{"compound": "Al6N5P", "space_group": "Cm", "method": "MACE-MPA-0 (machine-learned potential)", "K0 [GPa]": 159}
{"compound": "β-diniobium nitride", "method": "PET-OMAD-S (machine-learned potential)", "volume [Å³ per atom]": 13.2}
{"compound": "Ge2MgO6Zn", "space_group": "R3", "method": "GGA-PBE", "density ρ [g/cc]": 5.537, "mean nearest-neighbor separation [Å]": 1.914, "lattice parameter along the a axis [Å]": 5.080, "lattice parameter c [Å]": 13.32, "average distance from the Ge site to its 6 nearest neighbors [Å]": 1.951}
{"compound": "CGa2O", "space_group": "R3m", "method": "rSCAN", "remark": "doubtful: it includes the strain energy of another functional's geometry", "formation energy [eV atom⁻¹]": -0.59}
{"compound": "Si4TaTi2V", "space_group": "Pmmm", "method": "GGA-PBE", "average DOS within approximately ±0.2 eV of the Fermi level [states/eV per atom]": 0.546}
{"compound": "nickel", "system": "starting from cubic close packing", "expt.": "shear modulus 80 GPa, Young's modulus 207 GPa (bulk), C11 244 GPa (fcc, single crystal)", "method": "DFT-LDA", "average DOS within approximately ±0.2 eV of the Fermi level [states/eV per atom]": 1.585, "average Fermi velocity [10⁵ m/s]": 3.007, "spin polarization ratio near the Fermi energy [%]": -79.73, "G_Hill [GPa]": 113.9, "Hill-averaged Young's modulus [GPa]": 298.0, "elastic tensor component C11 [GPa]": 353.4}
{"compound": "Cd6SeSTe4", "space_group": "C222", "method": "MS2", "harmonic mean of the directional hole effective masses [m₀]": 0.199}
{"compound": "GeSiTi2", "space_group": "Pmmm", "method": "MS2", "remark": "doubtful: it includes the strain energy of another functional's geometry", "formation energy [eV atom⁻¹]": -0.49}
{"compound": "PbSiP2", "space_group": "R3m", "method": "rev-vdW-DF2", "volume [Å³ per atom]": 26.3}
{"compound": "CdO4Zn3", "system": "free-standing 2D crystal", "method": "WC", "remark": "doubtful", "conduction band minimum below the vacuum level [eV]": 3.86}
{"compound": "SSeSn", "space_group": "P6_3mc", "expt.": "SSeSn (alloy, P-3m1): band gap 1.59 eV (nanostructure, diffuse reflectance)", "method": "HSE", "calculated bandgap energy [eV]": 0.00}
{"compound": "SSeV", "system": "free-standing 2D crystal", "method": "GGA-PBE", "net magnetic moment μ [Bohr magnetons per atom]": 0.30}
{"compound": "Sn2Hg3Se4Te", "space_group": "I4mm", "method": "DFT-LDA", "remark": "doubtful", "average DOS within approximately ±0.2 eV of the Fermi level [states/eV per atom]": 0.320}
{"compound": "Hf3Se4Te4Zr", "system": "free-standing 2D crystal, in-plane εxx = εyy = +3%", "method": "HSE", "calculated bandgap energy [eV]": 0.74}
{"compound": "Na2PdH2", "space_group": "I4/mmm", "method": "GGA-PBEsol", "formation energy [eV atom⁻¹]": -0.26}
{"compound": "In4S3Se", "space_group": "P3m1", "method": "HSE06@PBE", "calculated bandgap energy [eV]": 1.35}